{"compound": "ordered Al0.25Ga0.75As0.25Sb0.75", "space_group": "Pmm2, no. 25", "method": "PET-MAD-S 1.6 (machine-learned potential)", "Voigt–Reuss–Hill shear modulus [GPa]": 32.13, "modulus of elasticity (Hill average) [GPa]": 80.40, "Γ-point frequency of the computational cell's topmost phonon branch [cm^-1]": 334.7, "ΔE_mix vs. Pmm2 Ga4AsSb3 and Pmm2 Al4AsSb3 [meV/atom]": -7.249, "Poisson's ratio ν_H in the Hill approximation": 0.251, "estimated Vickers hardness (empirical correlation) [GPa]": 4.852}
{"compound": "HgMg2SeTe2", "space_group": "Cm, no. 8", "method": "MACE-MPA-0 (machine-learned potential)", "Voigt–Reuss–Hill shear modulus [GPa]": 14.21, "modulus of elasticity (Hill average) [GPa]": 37.65, "Poisson's ratio ν_H in the Hill approximation": 0.325, "polycrystalline longitudinal sound velocity [km s⁻¹]": 3.340, "speed of sound (shear waves, polycrystal) [km s⁻¹]": 1.701, "elastic Debye temperature θ_D [K]": 177.1}
{"compound": "SrLa2PbO6 (strontium lanthanum lead oxide)", "space_group": "R-3, no. 148", "method": "SevenNet-l3i5 (machine-learned potential)", "Voigt–Reuss–Hill shear modulus [GPa]": 37.61, "modulus of elasticity (Hill average) [GPa]": 96.01, "C11 [GPa]": 163.5, "C12 [GPa]": 71.98, "C13 [GPa]": 26.41, "C33 [GPa]": 102.0}
{"compound": "In4HgAs4Se", "space_group": "R3m, no. 160", "method": "DFT-PBEsol", "Voigt–Reuss–Hill shear modulus [GPa]": 23.57, "modulus of elasticity (Hill average) [GPa]": 61.80, "C11 [GPa]": 90.50, "C12 [GPa]": 38.11, "C13 [GPa]": 33.53, "C33 [GPa]": 99.18}
{"compound": "YZrO2", "space_group": "P4/mmm", "method": "MACE-MPA-0 (machine-learned potential)", "Voigt–Reuss–Hill shear modulus [GPa]": 28.70, "modulus of elasticity (Hill average) [GPa]": 81.74, "C11 [GPa]": 253.4, "C12 [GPa]": 176.5, "C13 [GPa]": 147.4, "C33 [GPa]": 194.5}
{"compound": "intermetallic TiRhAg2", "space_group": "I4/mmm, no. 139", "method": "MACE-MPA-0 (machine-learned potential)", "Voigt–Reuss–Hill shear modulus [GPa]": 47.46, "modulus of elasticity (Hill average) [GPa]": 127.8, "C11 [GPa]": 198.0, "C12 [GPa]": 167.7, "C13 [GPa]": 96.58, "C33 [GPa]": 167.4}
{"compound": "Nb2VS3", "space_group": "R32", "method": "PET-OMAD-S (machine-learned potential)", "Voigt–Reuss–Hill shear modulus [GPa]": 86.74, "modulus of elasticity (Hill average) [GPa]": 222.6, "Γ-point frequency of the computational cell's topmost phonon branch [cm^-1]": 396.0, "ΔE_mix vs. P-6m2 NbS and P-6m2 VS [meV/atom]": 27.32, "Poisson's ratio ν_H in the Hill approximation": 0.283, "polycrystalline longitudinal sound velocity [km s⁻¹]": 6.708}
{"compound": "Nb7MoC4", "space_group": "P3m1", "method": "PET-MAD-S 1.6 (machine-learned potential)", "Voigt–Reuss–Hill shear modulus [GPa]": 68.92, "modulus of elasticity (Hill average) [GPa]": 186.3, "Γ-point frequency of the computational cell's topmost phonon branch [cm^-1]": 618.1, "ΔE_mix vs. P-3m1 Mo2C and P-3m1 Nb2C [meV/atom]": -4.903, "Poisson's ratio ν_H in the Hill approximation": 0.352, "polycrystalline longitudinal sound velocity [km s⁻¹]": 6.183}
{"compound": "intermetallic Ti4NiPd", "space_group": "Cmmm, no. 65", "method": "PET-OMat-S (machine-learned potential)", "Voigt–Reuss–Hill shear modulus [GPa]": 51.58, "modulus of elasticity (Hill average) [GPa]": 137.4, "Poisson's ratio ν_H in the Hill approximation": 0.332, "polycrystalline longitudinal sound velocity [km s⁻¹]": 5.665, "speed of sound (shear waves, polycrystal) [km s⁻¹]": 2.840, "elastic Debye temperature θ_D [K]": 380.9}
{"compound": "rock-salt BaTe", "method": "DFT-r2SCAN", "Voigt–Reuss–Hill shear modulus [GPa]": 18.01, "modulus of elasticity (Hill average) [GPa]": 45.21, "C11 [GPa]": 73.09, "C12 [GPa]": 9.66, "C44 [GPa]": 12.09, "Γ-point frequency of the computational cell's topmost phonon branch [cm^-1]": 100.7}
{"compound": "SnGe2Se6", "space_group": "C2/c, no. 15", "method": "MACE-MPA-0+D3(BJ) (machine-learned potential)", "Voigt–Reuss–Hill shear modulus [GPa]": 14.47, "modulus of elasticity (Hill average) [GPa]": 36.41, "Poisson's ratio ν_H in the Hill approximation": 0.258, "polycrystalline longitudinal sound velocity [km s⁻¹]": 2.971, "speed of sound (shear waves, polycrystal) [km s⁻¹]": 1.696, "elastic Debye temperature θ_D [K]": 186.9}
{"compound": "CsNa2CuO2", "space_group": "I4/mmm", "method": "DFT-PBEsol", "Voigt–Reuss–Hill shear modulus [GPa]": 9.05, "modulus of elasticity (Hill average) [GPa]": 25.26, "C11 [GPa]": 64.63, "C12 [GPa]": 24.91, "C13 [GPa]": 32.61}
{"compound": "ZnP2 (zinc phosphide)", "space_group": "Pna21, no. 33", "method": "PET-OMat-S+D3(BJ) (machine-learned potential)", "Voigt–Reuss–Hill shear modulus [GPa]": 42.98, "modulus of elasticity (Hill average) [GPa]": 108.2, "Poisson's ratio ν_H in the Hill approximation": 0.259, "polycrystalline longitudinal sound velocity [km s⁻¹]": 6.026, "speed of sound (shear waves, polycrystal) [km s⁻¹]": 3.439, "elastic Debye temperature θ_D [K]": 423.5, "experiment": "ZnP2 (P41212): shear modulus = 39.3 GPa (single crystal, ultrasonic velocities); ZnP2 (α, P41212): Debye temperature = 465 K"}
{"compound": "intermetallic TiMo2", "space_group": "Fd-3m, no. 227", "method": "SevenNet-l3i5 (machine-learned potential)", "Voigt–Reuss–Hill shear modulus [GPa]": 40.23, "modulus of elasticity (Hill average) [GPa]": 113.2, "C11 [GPa]": 240.1, "C12 [GPa]": 184.9, "C44 [GPa]": 51.82, "Poisson's ratio ν_H in the Hill approximation": 0.407}
{"compound": "ordered Sn0.25Si0.75O2", "space_group": "Pmmm, no. 47", "method": "rigid-ion Morse (force field)", "Voigt–Reuss–Hill shear modulus [GPa]": 128.5, "modulus of elasticity (Hill average) [GPa]": 335.0, "Poisson's ratio ν_H in the Hill approximation": 0.304, "polycrystalline longitudinal sound velocity [km s⁻¹]": 9.578, "speed of sound (shear waves, polycrystal) [km s⁻¹]": 5.086, "elastic Debye temperature θ_D [K]": 807.0}
{"compound": "intermetallic Pd5Hg", "space_group": "Cmmm, no. 65", "method": "PET-OMat-S (machine-learned potential)", "Voigt–Reuss–Hill shear modulus [GPa]": 35.21, "modulus of elasticity (Hill average) [GPa]": 97.76, "Poisson's ratio ν_H in the Hill approximation": 0.388, "polycrystalline longitudinal sound velocity [km s⁻¹]": 3.920, "speed of sound (shear waves, polycrystal) [km s⁻¹]": 1.676, "elastic Debye temperature θ_D [K]": 223.0}
{"compound": "intermetallic WIr", "space_group": "P4/mmm, no. 123", "method": "PET-OMAD-S (machine-learned potential)", "Voigt–Reuss–Hill shear modulus [GPa]": 181.4, "modulus of elasticity (Hill average) [GPa]": 460.7, "C11 [GPa]": 653.2, "C12 [GPa]": 116.2, "C13 [GPa]": 222.8, "C33 [GPa]": 575.8}
{"compound": "Pt8Cu", "space_group": "I4/mmm", "method": "PET-OMat-S (machine-learned potential)", "Voigt–Reuss–Hill shear modulus [GPa]": 57.00, "modulus of elasticity (Hill average) [GPa]": 157.9, "C11 [GPa]": 318.8, "C12 [GPa]": 165.0, "C13 [GPa]": 204.1, "C33 [GPa]": 273.9}
{"compound": "Ta2WSi2", "space_group": "P4/mbm", "method": "PET-OMAD-S (machine-learned potential)", "Voigt–Reuss–Hill shear modulus [GPa]": 114.5, "modulus of elasticity (Hill average) [GPa]": 293.2, "C11 [GPa]": 382.5, "C12 [GPa]": 159.3, "C13 [GPa]": 162.5, "C33 [GPa]": 284.9}
{"compound": "SrPbCdO2ICl", "space_group": "Cm", "method": "MACE-MPA-0 (machine-learned potential)", "Voigt–Reuss–Hill shear modulus [GPa]": 13.26, "modulus of elasticity (Hill average) [GPa]": 34.72, "Poisson's ratio ν_H in the Hill approximation": 0.309, "polycrystalline longitudinal sound velocity [km s⁻¹]": 2.936, "speed of sound (shear waves, polycrystal) [km s⁻¹]": 1.543, "elastic Debye temperature θ_D [K]": 174.3}
{"compound": "ordered IrNiGe0.5Si0.5", "space_group": "P4mm, no. 99", "method": "MACE-MPA-0 (machine-learned potential)", "Voigt–Reuss–Hill shear modulus [GPa]": 50.23, "modulus of elasticity (Hill average) [GPa]": 140.1, "C11 [GPa]": 277.7, "C12 [GPa]": 220.4, "C13 [GPa]": 163.8, "C33 [GPa]": 349.8}
{"compound": "ordered Fe4CoSn0.5Si0.5", "space_group": "I4/mmm, no. 139", "method": "PET-OMat-S (machine-learned potential)", "Voigt–Reuss–Hill shear modulus [GPa]": 74.35, "modulus of elasticity (Hill average) [GPa]": 192.1, "C11 [GPa]": 263.8, "C12 [GPa]": 64.49, "C13 [GPa]": 122.5, "C33 [GPa]": 240.4}
{"compound": "In2Al5As4Bi3", "space_group": "R3m", "method": "PET-MAD-S 1.6 (machine-learned potential)", "Voigt–Reuss–Hill shear modulus [GPa]": 26.87, "modulus of elasticity (Hill average) [GPa]": 68.94, "C11 [GPa]": 90.65, "C12 [GPa]": 33.75, "C13 [GPa]": 30.84, "C33 [GPa]": 105.0}
{"compound": "Zn2BeSeTe2", "space_group": "P3m1, no. 156", "method": "PET-OMat-S+D3(BJ) (machine-learned potential)", "Voigt–Reuss–Hill shear modulus [GPa]": 28.96, "modulus of elasticity (Hill average) [GPa]": 74.23, "C11 [GPa]": 100.4, "C12 [GPa]": 35.02, "C13 [GPa]": 30.06, "C33 [GPa]": 118.9}